Simulation summary

VC in P6₃/mmc (atoms initially in the NiAs-type arrangement) was studied in hybrid DFT (HSE06), where its electronic density of states near the Fermi level (within about 0.2 eV) equals 0.376 states/eV per atom and its average Fermi velocity equals 5.812 10⁵ m/s. V₅Mo₃ in P4/mmm (+1.2% [001] uniaxial strain) was studied in CHGNet 0.3.0 (machine-learned potential), where its E(ε) − E(0) equals 0.723 meV atom⁻¹ and its applied uniaxial stress (σ > 0 for tension) equals 1.331 GPa. XeF₄ in I4/m (sheared by +4.5% between the [001] and [110] axes) was studied in PET-MAD-S 1.6+D3(BJ) (machine-learned potential), where its E(ε) − E(0) equals 0.044 meV atom⁻¹ and its τ equals 0.106 GPa. Within DFT-PBEsol, Co2Pd2Mn in I4mm is found to have an electronic density of states near the Fermi level (within about 0.2 eV) of 0.995 states/eV per atom, a spin polarization P close to the Fermi level of -10.22 % and a largest on-site spin moment of 3.366 Bohr magnetons. V3FeAl2C2 in P3m1 was studied in PET-OMat-S (machine-learned potential), where its bulk modulus B equals 165 GPa. BiTaO4 in P2/c (on the lattice of InTaO4) was studied in DFT (r2SCAN), where its arithmetic mean of the Voigt and Reuss shear moduli equals 32.86 GPa, its Young's modulus (Voigt–Reuss–Hill average) equals 88.73 GPa, its polycrystalline Poisson's ratio ν (Hill average) equals 0.350, its aggregate compressional wave velocity VP equals 3.714 km/s and its shear sound speed (polycrystalline) equals 1.783 km/s. Within rSCAN, AuTaCl₆ in R3̄ (remark: doubtful: it includes the strain energy of another functional's geometry) is found to have a formation enthalpy of -1.15 eV atom⁻¹. Within DFT-PBEsol, Sc₈Ru₂ZnCd in I4/mmm (remark: doubtful) is found to have a net spin moment of 0.10 μB/atom. Within DFT (r2SCAN), YLuSi₂O₇ in C2 (using the YLuGe₂O₇ cell parameters) is found to have a conduction-band effective mass of 0.48 mₑ. BaCaAl₄Se₄Te₄ in C222 was studied in hybrid DFT (HSE06), where its calculated band gap Eg equals 2.87 eV. LaF₃ in P6₃/m was studied in PET-OMat-S+D3(BJ) (machine-learned potential), where its arithmetic mean of the Voigt and Reuss shear moduli equals 17.65 GPa, its Young's modulus (Voigt–Reuss–Hill average) equals 47.35 GPa, its elastic constant C11 equals 56.07 GPa, its elastic constant C12 equals 44.43 GPa, its elastic constant C13 equals 32.21 GPa and its elastic constant C33 equals 136.0 GPa. When LaF3 (P-3c1) is measured, the shear modulus is 46 GPa and the Young's modulus is 120 GPa. BaZnO₂ in P3₁21 (+2% [0001] uniaxial strain) was studied in MACE-MPA-0 (machine-learned potential), where its volume equals 17.8 Å3/atom. As measured, unstrained BaZnO2 (P3121) has a volume of 17.00 Å³/atom (diffraction). monteponite (CdO) (using the CaO cell parameters) was studied in DFT (LDA), where its electronic density of states near the Fermi level (within about 0.2 eV) equals 0.251 states/eV per atom, its average Fermi velocity equals 2.299 10⁵ m/s, its arithmetic mean of the Voigt and Reuss shear moduli equals 42.47 GPa, its Young's modulus (Voigt–Reuss–Hill average) equals 114.3 GPa, its elastic constant C11 equals 168.4 GPa and its elastic constant C12 equals 101.4 GPa. Sr₄Hf₄O₁₁ in Amm2 was studied in DFT (r2SCAN), where its volume equals 14.3 Å3/atom. Within DFT-PBEsol, CdGa₄As₄Se in R3m (+2% [112̄0] uniaxial strain) (remark: doubtful: the gap is so narrow that the bands may be crossed or inverted) is found to have a calculated lowest direct band-gap energy E_dir of 0.135 eV. ZnCu7 in Fm-3m was studied in DFT (LDA), where its electronic density of states near the Fermi level (within about 0.2 eV) equals 0.307 states/eV per atom.